Calculated properties

Compound, Space group, Theory, Mean plasma frequency [eV], expt.
Zr₂OsAl₃ intermetallic, "P6₃/mmc, No. 194", "r²SCAN, from the Fermi surface", 2.85, -
Ta₂FeAl₃ intermetallic, "R-3m, No. 166", "r²SCAN, from the Fermi surface", 3.47, -
ruthenium silicide (Ru₂Si), "P-62m, No. 189", "r²SCAN, from the Fermi surface", 2.36, -
tetragonal pentamolybdenum trisilicide, -, "r²SCAN, from the Fermi surface", 3.41, -
ReRh intermetallic, "Pmma, No. 51", "r²SCAN, from the Fermi surface", 5.83, -
Nb₃GaAl₈ intermetallic, "Immm, No. 71", "PBEsol, from the Fermi surface", 1.81, -
TbY₃Al₈ intermetallic, "R3m, No. 160", "r²SCAN, from the Fermi surface", 3.55, -
TiCoRu₂Al₂ intermetallic, "P-3m1, No. 164", "r²SCAN, from the Fermi surface", 3.84, -
Ru₅ZnAl₇ intermetallic, "P-1, No. 2", "r²SCAN, from the Fermi surface", 3.05, -
Y₂Cu₂O₂(OH)SeS, "R-3m, No. 166", "r²SCAN+D4, from the Fermi surface", 2.12, -
cerium trialuminide (CeAl₃), "Pm-3m, No. 221", "r²SCAN, from the Fermi surface", 4.37, "CeAl3 (phase not stated): plasma energy = 4 eV (10 K, Drude, unrenormalised, above coherence temperature, optical conductivity)"
VRu3Ir2, P1, "r²SCAN, from the Fermi surface", 4.14, -
Co₄Ni₄PtAl intermetallic, "Cmmm, No. 65", "r²SCAN, from the Fermi surface", 4.53, -
ordered W₀.₇₅Mo₀.₂₅Al₂, "C222, No. 21", "r²SCAN, from the Fermi surface", 3.42, -
Hf2NiAl3, R-3m, "r²SCAN, from the Fermi surface", 2.32, -
molybdenum silicide (Mo₃Si₅), "P4/mmm, No. 123", "r²SCAN, from the Fermi surface", 4.36, -
TiCoCu₂ intermetallic, "Pmmn, No. 59", "r²SCAN, from the Fermi surface", 2.64, -
PaCoSi, Pnma, "r²SCAN, from the Fermi surface", 0.63, -
Sc₂NiAl₈ intermetallic, "P4/mmm, No. 123", "r²SCAN, from the Fermi surface", 4.83, -
NiRu₃Al₄ intermetallic, "P4/mmm, No. 123", "r²SCAN, from the Fermi surface", 4.98, -
Ac₂Al₉ intermetallic, "Cmcm, No. 63", "r²SCAN, from the Fermi surface", 3.88, -
ordered HfGa₀.₅Al₀.₅, "Amm2, No. 38", "r²SCAN, from the Fermi surface", 5.12, -
zirconium rhodium germanide (ZrRh₃Ge₂), "P6₃/mmc, No. 194", "r²SCAN, from the Fermi surface", 3.72, -
PrRu2Si2, P4/nmm, "r²SCAN, from the Fermi surface", 4.02, -
MnP-type NiSi, Pnma, "r²SCAN, from the Fermi surface", 5.43, plasma energy = 3.8 eV (Drude fit to optical constants)
Ta₂FeOsAl₂ intermetallic, "P4/mmm, No. 123", "r²SCAN, from the Fermi surface", 4.11, -
TaW₄ intermetallic, "I4/m, No. 87", "r²SCAN, from the Fermi surface", 6.59, -
Ta₂IrAl₃ intermetallic, "P6₃/mmc, No. 194", "r²SCAN, from the Fermi surface", 3.27, -
titanium vanadium carbide (Ti₂VC₃), "Immm, No. 71", "r²SCAN, from the Fermi surface", 4.62, -
Th₂Ge₂SiTe, "Ama2, No. 40", "r²SCAN, from the Fermi surface", 1.70, -
Co7Al3, C2/m, "r²SCAN, from the Fermi surface", 5.40, -
ZrMnAl, Cmcm, "r²SCAN, from the Fermi surface", 1.50, -